{"formula": "La₃O₈Re", "sg": "Cmcm, No. 63", "xc": "MACE-MPA-0 (machine-learned potential)", "average volume per atom [Å³/atom]": 14.4, "lab value": "La3O8Re (P21/m): volume 13.90 Å³/atom (diffraction)"}
{"formula": "CoIr", "sg": "R-3m, No. 166", "xc": "DFT (PBEsol)", "remark": "doubtful", "total magnetic moment per atom [Bohr magnetons per atom]": 0.70}
{"formula": "Co₃Fe₄Pd", "sg": "P4/mmm, No. 123", "xc": "MACE-MPA-0 (machine-learned potential)", "K0 [GPa]": 187}
{"formula": "cubic KNbO₃", "xc": "DFT (PBEsol)", "lattice parameter a [Å]": 3.986, "volumetric mass density [g/cm^3]": 4.719, "mean NN distance [Å]": 2.158, "shortest K–X distance (X in the first shell) [Å]": 2.819, "distance from K to its farthest first-shell neighbor [Å]": 2.819, "lab value": "a = 4.007 Å (cubic perovskite), density 4.634 g/cm³ (cubic perovskite, calculated from crystal structure)"}
{"formula": "MnNi₆Pt", "sg": "Fm-3m, No. 225", "xc": "DFT (PBE)", "remark": "doubtful: it includes the strain energy of another functional's geometry", "ΔHf [eV atom⁻¹]": -0.08}
{"formula": "ordered Cd₀.₅Zn₀.₅S₀.₅Se₀.₅", "sg": "P3m1, No. 156", "case": "at 2 GPa", "xc": "DFT (PBE)", "relative volume change [%]": -3.392}
{"formula": "CdMnO₂", "sg": "P4/mmm, No. 123", "case": "on the lattice of MgCdO2", "xc": "RPBE", "total magnetic moment per atom [Bohr magnetons per atom]": 1.24}
{"formula": "FeMnNi₅Pd", "sg": "P4/mmm, No. 123", "xc": "DFT (PBEsol)", "remark": "doubtful", "electronic density of states near the Fermi level (within about 0.2 eV) [states/eV per atom]": 2.036, "electron spin polarization in an energy window around EF [%]": -14.88}